Crystal & Symmetry & Functional & Bulk modulus [GPa] & lab value \\
\hline
CoSb3 & Im-3 & PBE+D3 & 94 & bulk modulus 81 GPa (skutterudite) \\
skutterudite CeOs$_4$P$_{12}$ & - & r2SCAN, Reuss's bound at 300 K & 181 & bulk modulus 150 GPa (filled skutterudite, LaFe4P12 type, x-ray diffraction) \\
monazite-type PbCrO$_4$ & - & AM05, Reuss's bound, as under hydrostatic pressure & 30 & bulk modulus 57 GPa (powder, 295 K, X-ray diffraction in a diamond cell) \\
fluorite CdF$_2$ & - & r2SCAN0 & 118 & bulk modulus 105.4 GPa (fluorite, 295 K, adiabatic, ultrasonic pulse) \\
K$_2$SO$_4$ & Pnma & revPBE+D3 & 30 & - \\
delafossite PdCrO$_2$ & - & r2SCANh, Reuss's bound, as under hydrostatic pressure & 184 & - \\
orthorhombic CsPbBr$_3$ & Pnma & DFT-PBE & 17 & bulk modulus 17.5 GPa (orthorhombic perovskite, 300 K, high-pressure synchrotron powder XRD) \\
pyrite-type PtAs$_2$ & - & MS2 & 157 & bulk modulus 224 GPa (cubic pyrite, powder, synchrotron X-ray diffraction in diamond anvil cell) \\
tetragonal CsPb$_2$Br$_5$ & - & r2SCAN+rVV10, Reuss's bound at 300 K & 13 & bulk modulus 11.5 GPa (tetragonal layered, high-pressure diffraction) \\
rock-salt ZrC & - & DFT-HSE06 & 238 & bulk modulus 206 GPa (298 K) \\
rock-salt RbI & Fm$\bar{3}$m & MS2 & 11 & bulk modulus 10.6 GPa (300 K) \\
fluorite-type SrCl$_2$ & Fm$\bar{3}$m & BEEF-vdW & 31 & bulk modulus 33.5 GPa (fluorite, 300 K, adiabatic, from single-crystal constants, pulse ultrasonic elastic constants) \\